| compound | symmetry | system | functional | remark | result | experimental value |
|---|---|---|---|---|---|---|
| orthorhombic AlGaTi$_2$ | Cmmm, #65 | under biaxial strain of +1.5% in the (100) plane | DFT-PBE | - | DOS near E$_F$ (about ±0.2 eV) 0.837 states/eV per atom; avg. Fermi velocity v$_F$ 3.238 10⁵ m/s; strain energy 4.806 meV atom⁻¹; mean in-plane stress (negative in compression) 3.128 GPa | - |
| hexagonal TaGe | P6$_3$/mmc, #194 | - | DFT-PBE | - | density 9.471 g/cm3; mean nearest-neighbour distance 2.558 Å; a-axis lattice constant 4.480 Å; unit-cell edge length c 5.117 Å; Ta-site bond length averaged over the 4 nearest neighbours 2.572 Å | - |
| cubic RuO$_4$ | - | under biaxial strain of -2.4% in the (111) plane | r²SCAN+D3(BJ) | - | theoretical minimum direct band gap 2.536 eV | - |
| Cu2PbP2Cl2 | Fmm2 | - | TPSS | - | DOS near E$_F$ (about ±0.2 eV) 0.329 states/eV per atom | - |
| Ag3Cu2CoSn2 | R3m | - | MACE-MPA-0 (machine-learned potential) | - | V/N 16.9 Å3/atom | - |
| tetragonal AlIn$_2$SbAs$_2$ | I$\bar{4}$m2, #119 | under biaxial strain of -2% in the (001) plane | DFT-PBE | - | lowest zone-centre optic mode frequency (negative when imaginary) 37.67 cm-1 | - |
| Mo$_3$WS$_8$ | - | two-dimensional crystal, uniaxially strained by +4.5% along a shortest lattice vector | DFT-PBEsol | - | theoretical bandgap 1.47 eV | - |
| tetragonal AlGaNi$_2$ | P4/mmm, #123 | under biaxial strain of -2% in the (110) plane | DFT-PBE | - | V/N 12.1 Å3/atom | - |
| Bi2SSeTe | - | nanosheet | DFT-PBEsol | - | a-axis lattice constant 4.152 Å; mean nearest-neighbour distance 2.879 Å; vertical distance between the top and bottom atoms 7.133 Å; min. Te–1NN distance 3.206 Å; longest center-to-vertex distance in the Te coordination polyhedron 3.206 Å | - |
| forsterite (Mg2SiO4) | Pnma | +0.75% uniaxial strain along [100] | DFT-PBE | - | harmonic mean of the directional hole effective masses 2.243 m_e; strain energy 0.234 meV atom⁻¹; axial stress under uniaxial loading (tensile positive) 1.173 GPa | - |
| tetragonal WSnO$_5$ | I4mm, #107 | - | MACE-MPA-0 (machine-learned potential) | without LO-TO splitting | highest Γ-point phonon frequency 929 cm-1 | - |
| MgCdSe2 | Aem2 | - | PET-OMat-S (machine-learned potential) | - | energy difference ΔE with respect to the I$\bar{4}$2d ordered configuration 0.243 meV atom⁻¹ | - |
| trigonal PbSi$_5$C$_3$Ge$_3$ | P3m1, #156 | - | DFT-PBEsol | - | formation energy 0.14 eV atom⁻¹ | - |
| HgZnSe2 | P3m1 | - | PBE+D3(BJ) | - | formation energy -0.38 eV atom⁻¹ | - |
| rhombohedral SnBi$_2$MgO$_6$ | R3, #146 | - | MACE-MPA-0 (machine-learned potential) | - | V/N 13.8 Å3/atom | - |
| orthorhombic NiTiSi | - | under biaxial strain of +1.5% in the (001) plane | AM05 | - | DOS near E$_F$ (about ±0.4 eV) 0.556 states/eV per atom; strain energy 6.269 meV atom⁻¹; mean in-plane stress (negative in compression) 4.790 GPa | - |
| orthorhombic NiPtFe$_2$ | Pmmm, #47 | - | DFT-r2SCAN | - | net spin moment 1.74 μB per atom | - |
| NiSi2 | Fm-3m | - | DFT-PBEsol | - | a-axis lattice constant 5.389 Å; density 4.875 g/cm3; mean nearest-neighbour distance 2.333 Å | a = 5.407 Å (bulk), density 4.83 g/cm³ (cubic, 298 K) |
| trigonal SnCe$_2$O$_6$ | P$\bar{3}$m1, #164 | - | r²SCAN+rVV10 | doubtful: it includes the strain energy of another functional's geometry | formation energy -3.09 eV atom⁻¹ | - |
| monoclinic Ge$_5$Sn | P2/m, #10 | - | DFT-PBEsol | - | min. Ge–1NN distance 2.457 Å; longest center-to-vertex distance in the Ge coordination polyhedron 2.614 Å | - |
| face-centered cubic Cd | - | - | PBE+SOC | doubtful | avg. Fermi velocity v$_F$ 14.52 10⁵ m/s | - |
| orthorhombic Ti$_2$HfSr$_3$O$_9$ | Cmmm, #65 | under biaxial strain of +1% in the (001) plane | DFT-PBEsol | - | longest center-to-vertex distance in the O coordination polyhedron 2.067 Å; ε$_⊥$ (normal to the (001) plane) -0.504 % | - |
| tetragonal TiZrCa$_2$O$_6$ | P4/mmm, #123 | - | DFT-PBEsol | without LO-TO splitting | highest Γ-point phonon frequency 820 cm-1 | - |
| hcp Rh | - | - | DFT-PBEsol | - | density 12.62 g/cm3; mean nearest-neighbour distance 2.663 Å; a-axis lattice constant 2.688 Å; unit-cell edge length c 4.329 Å; Rh-site bond length averaged over the 12 nearest neighbours 2.676 Å | Rh (ccp, Fm-3m): density 12.41 g/cm³ (293 K) |
| monoclinic Sn$_2$SSe | Cm, #8 | - | revPBE+SOC | doubtful: it includes the strain energy of another functional's geometry | energy difference ΔE with respect to the Pmn21 ordered configuration -0.282 meV atom⁻¹ | - |
| rhombohedral PbIn$_4$Si | R3m, #160 | - | r²SCAN+rVV10 | doubtful: it includes the strain energy of another functional's geometry | formation energy 0.17 eV atom⁻¹ | - |
| orthorhombic ZrSbS$_2$ | Pmm2, #25 | - | DFT-PBE | - | lowest zone-centre optic mode frequency (negative when imaginary) -57.01 cm-1 | - |
| SiSn | P63/mmc | - | r²SCAN+D3(BJ)-ATM | - | bulk modulus B$_0$ 71 GPa | - |
| trigonal HfSiO$_4$ | P$\bar{3}$m1, #164 | - | DFT-PBE | - | V/N 22.7 Å3/atom | HfSiO4 (I41/amd): volume 10.73 Å³/atom (diffraction) |
| Al2Ga2P3As | Pm | +1.6% uniaxial strain along [100], other dimensions held | DFT (LDA) | - | harmonic mean of the directional hole effective masses 0.284 m_e; strain energy 2.897 meV atom⁻¹; axial stress under uniaxial loading (tensile positive) 2.794 GPa | - |
| NbWReS6 | - | sheet, +2.4% biaxial strain in its plane | DFT-r2SCAN | - | harmonic mean of the directional hole effective masses 2.426 m_e; strain energy 17.51 meV atom⁻¹; mean in-plane 2D stress (positive = tensile) 3.880 N/m | - |
| rhombohedral Cs$_6$OCl$_4$ | R$\bar{3}$c, #167 | constrained to the Cs$_6$OBr$_4$ lattice | LAK | - | average electron effective mass 0.45 m_e | - |